r2SCAN gives schafarzikite-type CoSb2O4 a net magnetic moment μ of 0.00 μB per atom. PBEsol gives Al1 As1 Mg10 (space group #38) a density of states within about 0.4 eV of the Fermi energy of 0.390 states/eV per atom. PBEsol predicts that Na2SO4-V (+1.5% biaxial strain in the (001) plane) has a strain energy per atom of 1.374 meV atom⁻¹ and an avg. in-plane stress (+ = tension) of 1.196 GPa. revPBE gives Cd1 O6 Zn5 (space group #8) (+1.2% biaxial strain in the (100) plane) a strain energy per atom of 2.319 meV atom⁻¹ and an avg. in-plane stress (+ = tension) of 2.240 GPa. PBE predicts that Co7 Fe2 Mn1 (space group #156) (remark: doubtful) has a net magnetic moment μ of 1.44 μB per atom. PBE predicts that Fe3Ni2 (space group C2/m) has a lattice parameter along the a axis of 11.70 angstrom, a b lattice parameter of 4.024 angstrom, a c lattice constant of 2.467 angstrom, a D_calc of 8.239 g/cm³, a mean nearest-neighbor separation of 2.437 angstrom and an angle between the a and c axes of the conventional cell of 98.59 °. B3LYP predicts that O8 Si3 Ti1 (space group #65) has a theoretical minimum direct band gap of 3.856 eV. SevenNet-0 (machine-learned potential) gives VW7N8 (space group P3m1) a V/N of 10.2 Å^3/atom. LDA (VWN) predicts that Co1 La1 O3 (space group #74) (spins ferromagnetic) has a density of states within about 0.2 eV of the Fermi energy of 0.791 states/eV per atom, a degree of spin polarisation around EF of -69.75 % and a largest local magnetic moment (spin contribution) of 1.200 μB. PBE predicts that PtBi2 (space group P31m) (-3% biaxial strain in the (0001) plane) has a strain perpendicular to the (0001) plane of 4.038 %. rev-vdW-DF2 gives Al3 Ga1 In2 N4 P2 (space group #1) (+3.6% biaxial strain in the (001) plane, other dimensions held) (remark: doubtful) a directionally averaged hole effective mass (harmonic mean) of 0.301 m₀. SevenNet-l3i5 (machine-learned potential) predicts that Al1 In1 O3 (space group #161) has a bulk modulus of 167 GPa. PBEsol gives hexagonal Gd2O3 (space group #164) (-3% uniaxial strain along [1-100]) a lowest zone-center optical phonon frequency (negative if imaginary) of 102.4 1/cm. r²SCAN+rVV10 predicts that Cu2 Th1 (space group #191) has a density of states within about 0.2 eV of the Fermi energy of 0.634 states/eV per atom and an average Fermi velocity of 4.373 10⁵ m/s. PBE gives BaMnGe (space group P4/nmm) (-1.6% biaxial strain in the (001) plane) a strain perpendicular to the (001) plane of 2.511 %. In the lab, unstrained Si (Fd-3m) shows a volume of 20.02 Å³/atom (298 K, diffraction). PBEsol gives lonsdaleite Si (+0.5% uniaxial strain along [1-100]) a V/N of 20.1 Å^3/atom. rev-vdW-DF2 gives Ge1 Pb1 S1 Se1 (space group #6) (+2.4% biaxial strain in the (001) plane) a lattice parameter along the a axis of 4.489 angstrom, a b lattice parameter of 4.137 angstrom, a c lattice constant of 11.22 angstrom, a D_calc of 6.227 g/cm³, a mean nearest-neighbor separation of 2.643 angstrom and a minimum first-shell distance around Se of 2.604 angstrom. r2SCAN gives Ni1 Si1 (space group #59) (-0.75% uniaxial strain along [100]) a maximum distance from Si to its first-shell neighbors of 2.370 angstrom and an average lateral strain of 0.256 %. PBE+rVV10L predicts that N1 Ti1 (space group #225) (on the lattice of HfN) has a density of states within about 0.2 eV of the Fermi energy of 0.565 states/eV per atom and an average Fermi velocity of 5.621 10⁵ m/s. When S2 Si1 (Ibam) is measured, the formation enthalpy is -250 kJ/mol, or -0.88 eV/atom (298 K, thermochemical tables). LDA gives S2 Si1 (space group #14) (remark: doubtful: it includes the strain energy of another functional's geometry) a heat of formation of -0.75 eV atom⁻¹. PBEsol predicts that Hg5 Mg1 Se3 Te3 (space group #156) (remark: doubtful: the k-mesh, or the interpolation on it, may be too coarse) has a transverse elastic wave velocity in the polycrystal of 1.239 km s⁻¹ and a Debye temperature from elastic wave velocities of 132.2 K. LDA predicts that Au1 In1 Ni1 Sn1 (space group #156) has a V/N of 18.6 Å^3/atom. PBE predicts that In1 Mg2 O6 V1 (space group #9) (+3% biaxial strain in the (001) plane) has a V/N of 12.7 Å^3/atom. PBE predicts that Co4 Ge1 Si3 (space group #4) (at 5 GPa) has a lattice parameter along the a axis of 6.271 angstrom, a b lattice parameter of 4.448 angstrom, a c lattice constant of 6.307 angstrom, a D_calc of 7.411 g/cm³, a mean nearest-neighbor separation of 2.318 angstrom and a minimum first-shell distance around Co of 2.299 angstrom. PBE gives Pb4 Sn3 Te7 (space group #12) a lattice parameter along the a axis of 20.03 angstrom, a b lattice parameter of 4.597 angstrom, a c lattice constant of 11.27 angstrom, a D_calc of 7.176 g/cm³, a mean nearest-neighbor separation of 3.230 angstrom and an angle between the a and c axes of the conventional cell of 112.0 °. rigid-ion Morse (force field) predicts that MgSiO3 (space group C2/m) (+3% biaxial strain in the (100) plane, other dimensions held) has a lowest zone-center optical phonon frequency (negative if imaginary) of 152.0 1/cm. Experiment gives unstrained Ca1 Cd2 P2 (P-3m1) a band gap of 1.58 eV (powder, photoluminescence). HSE06@PBE predicts that Ca1 Cd2 P2 (space group #164) (-0.8% uniaxial strain along [11-20]) has a theoretical minimum direct band gap of 1.673 eV. In experiments on unstrained AlN (point group 6mm, P63mc), the density is 3.26 g/cm³. In experiments on unstrained AlN (zincblende, F-43m), a = 4.38 Å (metastable polytype). PBEsol predicts that 3C-AlN (+2% biaxial strain in the (111) plane) has a lattice parameter along the a axis of 4.426 angstrom, a D_calc of 3.142 g/cm³, a mean nearest-neighbor separation of 1.900 angstrom, a minimum first-shell distance around N of 1.900 angstrom, a maximum distance from N to its first-shell neighbors of 1.922 angstrom and a strain perpendicular to the (111) plane of -0.724 %. PBEsol predicts that PbSiGe2 (space group P3m1) (+3% biaxial strain in the (0001) plane, other dimensions held) has a density of states within about 0.2 eV of the Fermi energy of 0.199 states/eV per atom and an avg. in-plane stress (+ = tension) of 3.377 GPa. PBE gives Ge1 Ni3 Si2 (space group #25) a maximum distance from Ni to its first-shell neighbors of 2.726 angstrom. PBEsol predicts that Nb1 O4 Sc1 (space group #65) (-1.2% biaxial strain in the (010) plane) has a directionally averaged hole effective mass (harmonic mean) of 2.232 m₀. PBEsol predicts that CdZnO2 (space group R3m) (at 4 GPa) has a lowest zone-center optical phonon frequency (negative if imaginary) of 50.68 1/cm.